Be7C2N2 (P-4m2), (100) surface by r2SCAN meta-GGA (remark: may be polar) → surface energy 1.9 J/m^2
cubic In1 O3 Pa1 (Pm-3m, #221) by r2SCAN meta-GGA → bulk modulus B 146 GPa
tetragonal B4 Re1 Ta4 W1 (P4/m, #83) by r2SCAN meta-GGA → mass density 15.70 g/cm^3, cohesive energy per atom 7.96 eV per atom, DOS at the Fermi level 0.329 per eV per atom
hexagonal Al1 C2 Lu2 Ta1 (P63/mmc, #194) by r2SCAN meta-GGA → average volume per atom 16 Å^3/atom
Li2Al2VO5 (P-1) by r2SCAN+U → largest atom-resolved magnetic moment 2.20 μB, μ_0M_s 0.00 T, lowest energy among non-FM spin configurations, referenced to FM -189 meV per magnetic atom
cubic Co17 Ni12(100) surface (I-43m, #217) by r2SCAN meta-GGA → surface energy 2.3 J/m^2
tetragonal In16 Pt1 Sb15 (I-4m2, #119) by r2SCAN meta-GGA → enthalpy of formation -0.2 eV per atom
hexagonal Ge2 N4 Nb1 (P63/mmc, #194) by r2SCAN meta-GGA → mass density 5.91 g/cm^3, energy relative to the most stable decomposition products 48 meV per atom, cohesive energy per atom 5.23 eV per atom, DOS at the Fermi level 0.20 per eV per atom
hexagonal Ba1 Sb2 Te4 (P63mc, #186) by HSE06 hybrid DFT → calculated Eg (direct) 0.83 eV, calculated Eg (with SOC) 0.56 eV
VRu3Ir2 (P-62m) by r2SCAN meta-GGA → shear modulus of elasticity 196 GPa, Young modulus 492 GPa
cubic I1 Ru1 Sb1 (P213, #198) by r2SCAN+rVV10 → bulk modulus B 103 GPa
monoclinic Bi4 O15 Te1 W2 (C2/c, #15) by r2SCAN+U → mass density 8.87 g/cm^3, energy relative to the most stable decomposition products 2 meV per atom
tetragonal B8 Co1 Fe1(001) surface (P-4m2, #115) by r2SCAN meta-GGA → surface energy 0.6 J/m^2
monoclinic Cu1 Ir8 O18 (P2/m, #10) by r2SCAN meta-GGA (remark: the magnetic order is undecided) → largest atom-resolved magnetic moment 0.25 μB, μ_0M_s 0.00 T, modulus of the electron spin polarization P(EF) 0.00 %, lowest energy among non-FM spin configurations, referenced to FM -3 meV per magnetic atom
monoclinic Cu1 O6 V2(120) surface (P21/c, #14) by r2SCAN meta-GGA → surface energy 0.6 J/m^2
monoclinic S5 Ta1 (P21/m, #11) by r2SCAN+D4 → net magnetic moment μ 0.0 μ_B/atom
triclinic Co1 Ni7 Si8 (P-1, #2) by r2SCAN meta-GGA → shear modulus of elasticity 93 GPa, Young modulus 238 GPa
rhombohedral Al5 Ge1 P4 (R3m, #160) by DFT (PBEsol) → average volume per atom 21 Å^3/atom
monoclinic Se1 Si1 Th1 (P21/m, #11) by r2SCAN meta-GGA → average volume per atom 24 Å^3/atom
triclinic Ba3 Cu2 Ge2 Li2 Mg1 S12 Si1 (P1, #1) by r2SCAN meta-GGA → shear modulus of elasticity 25 GPa, Young modulus 63 GPa
rhombohedral Mg1 P1 Te3 (R-3, #148), H at an interstitial site by the study of a defect (r2SCAN+rVV10, against HSE06's band edges) → defect formation energy at mid-gap under the most favorable growth conditions 1.54 eV
orthorhombic ordered GaTe0.5Se0.5 (Pmma, #51) by HSE06+D3 → calculated bandgap 0.9 eV [observed: GaTe0.5Se0.5 (alloy, monoclinic, C2/m): band gap = 1.8 eV (nanostructure, photoluminescence)]
CuInTa2S4 (P3m1), (0001) surface, another cut by r2SCAN+rVV10 (remark: perhaps lowered by a distortion) → surface energy 0.5 J/m^2
triclinic Ag4 Cu1 Ge8 Na19 Se28 (P1, #1) by HSEsol → net magnetic moment μ 0.0 μ_B/atom
tetragonal Cu2 O9 Y4 (P-421c, #114) by r2SCAN+U → average volume per atom 13 Å^3/atom
orthorhombic Ag1 Hg1 O4 V1 (Pnma, #62) by r2SCAN meta-GGA → average volume per atom 14 Å^3/atom [observed: Ag1 Hg1 O4 V1 (C2): volume = 14.04 Å³/atom (293 K, diffraction)]
rhombohedral Li7 P1 Zn2 (R3m, #160) by DFT (PBEsol) → calculated bandgap 0.0 eV
(CO2)(TeF6) (P2/m), (111) surface by r2SCAN+rVV10 → surface energy 0.1 J/m^2
monoclinic Ni4 O16 V1 W3 (P2, #3), element: O, temperature: 1200, vacancies: 2 by PET-OMat, by classical dynamics → activation energy for O diffusion with 2% O vacancies from MD with a universal potential 0.75 eV
tetragonal Sr2MgTeO6(101) surface by r2SCAN meta-GGA → surface energy 1.4 J/m^2
tetragonal Cs1 Ga1 Te2 (I-42d, #122) by r2SCAN+rVV10 → net magnetic moment μ 0.0 μ_B/atom
tetragonal Pt5 Si1 Ti1 (P4/mmm, #123), neutral vacant Pt site by r2SCAN with the RPA's correction → V_Pt formation energy (RPA-corrected) 1.96 eV